1. rhombohedral gallium aluminum nitride (Ga5AlN6) in #146, +1.6% uniaxial strain along [0001]: DFT-PBE unit-cell edge length a 5.532 angstrom, lattice parameter c 15.88 angstrom, density 5.440 g/cm3, average nearest-neighbor distance 1.945 angstrom, shortest Al–X distance (X in the first shell) 1.910 angstrom, longest center-to-vertex distance in the Al coordination polyhedron 1.935 angstrom
2. tetragonal Fe-Ni compound Fe3Ni2 in #123, -1% biaxial strain in the (001) plane: DFT-PBEsol unit-cell edge length a 2.418 angstrom, lattice parameter c 18.27 angstrom, density 8.861 g/cm3, average nearest-neighbor distance 2.418 angstrom, shortest Fe–X distance (X in the first shell) 2.418 angstrom, longest center-to-vertex distance in the Fe coordination polyhedron 2.584 angstrom
3. Eu2Pt9Ga in Cmmm: PBE+U unit-cell edge length a 5.531 angstrom, b-axis length 9.284 angstrom, lattice parameter c 8.825 angstrom
4. monoclinic ordered Ge0.25Si0.75O2 in #12, +0.75% biaxial strain in the (100) plane: DFT-PBEsol unit-cell edge length a 8.427 angstrom, b-axis length 5.515 angstrom, lattice parameter c 4.287 angstrom, density 4.749 g/cm3, average nearest-neighbor distance 1.787 angstrom, shortest Si–X distance (X in the first shell) 1.771 angstrom
5. monoclinic hafnium vanadium sulfide (Hf3VS8) in #10, +1% uniaxial strain along [010]: PBE+D3(BJ) unit-cell edge length a 6.098 angstrom, b-axis length 3.556 angstrom, lattice parameter c 11.34 angstrom, density 5.691 g/cm3, average nearest-neighbor distance 2.482 angstrom, shortest V–X distance (X in the first shell) 2.421 angstrom
6. orthorhombic manganese boride (MnB4) in #71, no spin: DFT (LDA) unit-cell edge length a 2.894 angstrom, b-axis length 4.567 angstrom, lattice parameter c 5.300 angstrom, density 4.654 g/cm3, average nearest-neighbor distance 1.758 angstrom; vs observed: MnB4 (monoclinic): density 4.45 g/cm³ (theoretical density from lattice)
7. rhombohedral hafnium tantalum carbide (Hf2Ta3C5) in #166, -0.5% uniaxial strain along [1-100]: DFT-PBEsol unit-cell edge length a 3.176 angstrom, lattice parameter c 39.12 angstrom, density 13.95 g/cm3, average nearest-neighbor distance 2.240 angstrom, shortest C–X distance (X in the first shell) 2.223 angstrom, longest center-to-vertex distance in the C coordination polyhedron 2.298 angstrom
8. B20 CrSi, +1% uniaxial strain along [111]: DFT-PBEsol unit-cell edge length a 4.555 angstrom, density 5.628 g/cm3, average nearest-neighbor distance 2.289 angstrom, shortest Si–X distance (X in the first shell) 2.285 angstrom, longest center-to-vertex distance in the Si coordination polyhedron 2.834 angstrom, mean ε_trans -0.245 %; vs observed: unstrained CrSi (P213): density 5.43 g/cm³ (pycnometry); unstrained CrSi (cubic B20, P213): a = 4.629 Å (X-ray diffraction)
9. Ge4Si3 in R3m, -2.4% biaxial strain in the (0001) plane: DFT-PBEsol unit-cell edge length a 3.837 angstrom, lattice parameter c 68.07 angstrom, density 4.303 g/cm3, average nearest-neighbor distance 2.368 angstrom, shortest Ge–X distance (X in the first shell) 2.364 angstrom, longest center-to-vertex distance in the Ge coordination polyhedron 2.444 angstrom
10. orthorhombic platinum germanide (PtGe2) in #58, +1% biaxial strain in the (100) plane: DFT-PBE unit-cell edge length a 5.768 angstrom, b-axis length 6.344 angstrom, lattice parameter c 3.009 angstrom, density 10.26 g/cm3, average nearest-neighbor distance 2.539 angstrom, shortest Pt–X distance (X in the first shell) 2.539 angstrom; vs observed: PtGe2 (Pnnm): a = 5.779, b = 6.197, c = 2.914 Å (diffraction, on the paper's own axes)
11. Ga3AlN4 in P3m1, at 10 GPa: DFT-PBEsol unit-cell edge length a 3.115 angstrom, lattice parameter c 10.12 angstrom, density 5.707 g/cm3, average nearest-neighbor distance 1.895 angstrom, shortest Al–X distance (X in the first shell) 1.867 angstrom, longest center-to-vertex distance in the Al coordination polyhedron 1.884 angstrom
12. delafossite YCuO2 in R-3m: DFT-PBE unit-cell edge length a 3.555 angstrom, lattice parameter c 17.12 angstrom, density 4.902 g/cm3, average nearest-neighbor distance 1.944 angstrom; vs observed: a = 3.533, c = 17.136 Å (delafossite)
13. monoclinic BiAsSb6Se12 in #6, -0.5% biaxial strain in the (001) plane: PBE+D3(BJ) unit-cell edge length a 6.926 angstrom, b-axis length 3.985 angstrom, lattice parameter c 18.91 angstrom, density 6.289 g/cm3, average nearest-neighbor distance 2.786 angstrom, shortest Bi–X distance (X in the first shell) 2.887 angstrom
14. Cu3PSe4 in Pmn21, +1% biaxial strain in the (100) plane: DFT-r2SCAN unit-cell edge length a 7.614 angstrom, b-axis length 6.734 angstrom, lattice parameter c 6.439 angstrom, density 5.407 g/cm3, average nearest-neighbor distance 2.323 angstrom, shortest Se–X distance (X in the first shell) 2.266 angstrom; vs observed: Cu3PSe4 (Pmn21): a = 7.685, b = 6.656, c = 6.377 Å (diffraction, on the paper's own axes)
15. monoclinic ordered MoS0.75Te1.25 in #6: PBE+D3(BJ) unit-cell edge length a 6.081 angstrom, b-axis length 3.337 angstrom, lattice parameter c 12.81 angstrom, density 7.148 g/cm3, average nearest-neighbor distance 2.559 angstrom, cell angle beta (conventional cell) 91.92 deg
16. tetragonal La3Ti2N3O4 in #119, -0.5% uniaxial strain along [001]: DFT-PBEsol unit-cell edge length a 3.910 angstrom, lattice parameter c 20.43 angstrom, density 6.576 g/cm3, average nearest-neighbor distance 2.128 angstrom, shortest N–X distance (X in the first shell) 1.913 angstrom, longest center-to-vertex distance in the N coordination polyhedron 1.959 angstrom